Calculated properties

Hg2Zn5Te7 [I-4m2] by SCAN+rVV10 -> hole effective mass mh* harmonically averaged over directions 0.151 mₑ
Ni₃CoCa₂P₄ [#115] by PET-OMat-S (machine-learned potential) -> formation enthalpy -0.81 eV per atom
MoV₂Te₆ [#12] by HSE06+D3(BJ) (remark: doubtful) -> DOS near EF (about ±0.2 eV) 0.231 states/eV per atom
I₂Br [#5] by evGW0@r2SCAN (remark: doubtful: the step to a band edge, which was taken from another method's bands, may not hold here) -> calculated energy gap 2.78 eV
CuNaBrI [#156], at the lattice parameters of AgCuBrI by PBEsol (remark: without LO-TO splitting) -> ω_max(Γ) 219 1/cm
lithium hexafluorostannate [#162] by HSE06 -> calculated energy gap 7.61 eV
C₁₀H₂₄P₂O₄ [#12], [001] axis strained uniaxially by -1% by r2SCAN+D3(BJ) -> electron effective mass m* 1.99 mₑ
MoZrSi [#62], -1% biaxial strain parallel to (100) by GAM -> volume per atom 16.0 A^3/atom
Al₂Mo₅C₂N [#166], at the lattice parameters of Ti₅Al₂C₂N by r2SCAN -> DOS near EF (about ±0.2 eV) 0.749 states/eV per atom
α-tungsten monoboride [#141], +1% biaxial strain parallel to (110) by MS1 -> calculated energy gap 0.00 eV [experiment: unstrained WB (I41/amd): band gap = 0 eV (a metal, no gap)]
Pt₂Fe₅Mn [#47] by PBEsol+DMFT -> maximum dynamically screened moment of a d shell in the paramagnetic state 3.660 μB, largest instantaneous d-electron local moment 3.806 μB
SrGaTaO5 [C2/c], +1.5% uniaxial strain along [010] by PBEsol -> hole effective mass mh* harmonically averaged over directions 2.430 mₑ, E(ε) − E(0) 1.793 meV/atom, longitudinal stress in uniaxial tension (+) or compression (−) 2.959 GPa
CdHf₃C [#63] by PET-OMat-S (machine-learned potential) -> K0 125 GPa
CuNi₆Ge [#187], [1-100] axis strained uniaxially by +1% by MACE-MPA-0 (machine-learned potential) -> volume per atom 11.3 A^3/atom
AlVCu₂O₄ [#164] by CHGNet 0.3.0 (machine-learned potential) -> K0 137 GPa
cadmium pyroniobate [#12] by rMS-RPBEl -> electron effective mass m* 1.39 mₑ
AgY [#63] by HSE06 -> DOS near EF (about ±0.2 eV) 0.639 states/eV per atom, mean magnitude of the group velocity on the Fermi surface 3.726 10⁵ m/s, polycrystalline shear modulus in the Voigt-Reuss-Hill approximation 15.00 GPa, VRH Young's modulus 41.60 GPa, polycrystalline Poisson's ratio ν (Hill average) 0.387, polycrystalline longitudinal sound velocity 3.522 km/s
C₁₀H₈I₂N₂Pt [#15] by r2SCAN+D3(BJ)-ATM (remark: doubtful) -> electron effective mass m* 2.81 mₑ
LuLiO₂ [#141], +1.5% biaxial strain parallel to (110) by PBEsol -> calculated energy gap 3.78 eV
Ti₅GaInSb₇ [#160] by TASK -> DOS near EF (about ±0.4 eV) 0.497 states/eV per atom, spin polarization near the Fermi level 55.97 %, largest single-site spin moment (m_max) 1.516 μB
Cd₄Al₂Sr₃ [#12] by PBEsol -> elastic-constant Debye temperature TD 228.8 K
Ga₂Al₄AsBi₅ [#156] by vdW-DF2 -> calculated energy gap 0.00 eV
V₂TaHfO₆ [#146], at 20 GPa by PBEsol -> DOS near EF (about ±0.2 eV) 0.355 states/eV per atom, spin polarization near the Fermi level 81.57 %, largest single-site spin moment (m_max) 1.818 μB
CmPt₂ [#227] by PBEsol -> volume per atom 18.5 A^3/atom